{"compound": "Ti4VCN4", "space_group": "R3m", "system": "+0.5% uniaxial strain along [0001]", "method": "MACE-MPA-0 (machine-learned potential)", "cell volume per atom [Å3/atom]": 9.5}
{"compound": "trigonal GaInO6Sc2", "space_group": "P-3m1", "method": "PET-MAD-S 1.6 (machine-learned potential)", "cell volume per atom [Å3/atom]": 12.2}
{"compound": "tetragonal NbO6Sr2Zr", "space_group": "P4/mmm", "system": "at p = 10 GPa", "method": "DFT (PBEsol)", "cell volume per atom [Å3/atom]": 12.8}
{"compound": "cubic HfN8Sn5", "space_group": "F-43m", "method": "DFT (PBEsol)", "cell volume per atom [Å3/atom]": 13.2}
{"compound": "GdAuAl3", "space_group": "I4mm", "method": "MACE-MPA-0 (machine-learned potential)", "cell volume per atom [Å3/atom]": 19.8}
{"compound": "rhombohedral GeSb2Se2Te2", "space_group": "R-3m", "system": "(0001) biaxial strain, ε = +3%", "method": "DFT-LDA", "cell volume per atom [Å3/atom]": 26.7}
{"compound": "Si-II", "measured": "Si (Fd-3m): volume 20.02 Å³/atom (298 K, diffraction)", "method": "PET-OMat-S (machine-learned potential)", "cell volume per atom [Å3/atom]": 15.3}
{"compound": "monoclinic RuS4Ta", "space_group": "P2_1/c", "system": "at p = 10 GPa", "method": "DFT (r2SCAN)", "cell volume per atom [Å3/atom]": 15.9}
{"compound": "Ti2NbVO8", "space_group": "C2/m", "system": "at 3 GPa", "method": "CHGNet 0.3.0 (machine-learned potential)", "cell volume per atom [Å3/atom]": 11.0}
{"compound": "monoclinic As6GaIn5", "space_group": "Pm", "method": "DFT (PBE)", "cell volume per atom [Å3/atom]": 28.5}
{"compound": "orthorhombic Au2CdLiRh4", "space_group": "Pmmm", "method": "DFT-LDA", "cell volume per atom [Å3/atom]": 14.6}
{"compound": "cubic BiHfLiO6Sr", "space_group": "F-43m", "method": "DFT (PBEsol)", "cell volume per atom [Å3/atom]": 13.8}